Computed values

As6GaIn6Sb (space group R3m) was studied in LDA (remark: doubtful: it includes the strain energy of another functional's geometry), where its formation energy per atom equals -0.22 eV per atom.
Within GGA-PBEsol, AlInN3Sc (space group P3m1) is found to have an elastic stiffness c13 of 99.82 GPa, an elastic stiffness c33 of 439.1 GPa, an elastic stiffness c44 of 112.4 GPa, a Poisson's ratio (Voigt–Reuss–Hill average) of 0.251, a polycrystalline longitudinal sound velocity of 8.044 km s⁻¹ and an isotropic aggregate VS of 4.639 km s⁻¹.
Within DD-r²SCANH, Sr2MgS3 (space group P-3m1) is found to have a calculated minimum direct band gap of 4.978 eV.
As measured, Sc2Si2O7 (C2/m) has a volume of 11.47 Å³/atom (diffraction). Within PET-OMAD-S (machine-learned potential), thortveitite (scandium pyrosilicate) is found to have an atomic volume of 11.5 Å^3/atom.
Within PBE0, ZrSSe (space group P3m1) (at 1.5 GPa) is found to have a calculated minimum direct band gap of 2.638 eV.
Ag2ZnSnS4 (space group I-42m) (+1.5% biaxial strain in the (001) plane, other dimensions held) was studied in optB86b-vdW, where its E_strained − E_unstrained equals 3.570 meV atom⁻¹ and its mean biaxial stress (tension positive) equals 1.725 GPa.
Within LAK, As7Ca5P (space group Cm) (remark: doubtful: it includes the strain energy of another functional's geometry) is found to have a ΔH_mix relative to Ca5P8 (C2/m) and Ca5As8 (C2/m) of 0.642 meV atom⁻¹.
Ga7Zr (space group Fm-3m) was studied in r²SCAN, where its atomic volume equals 17.6 Å^3/atom.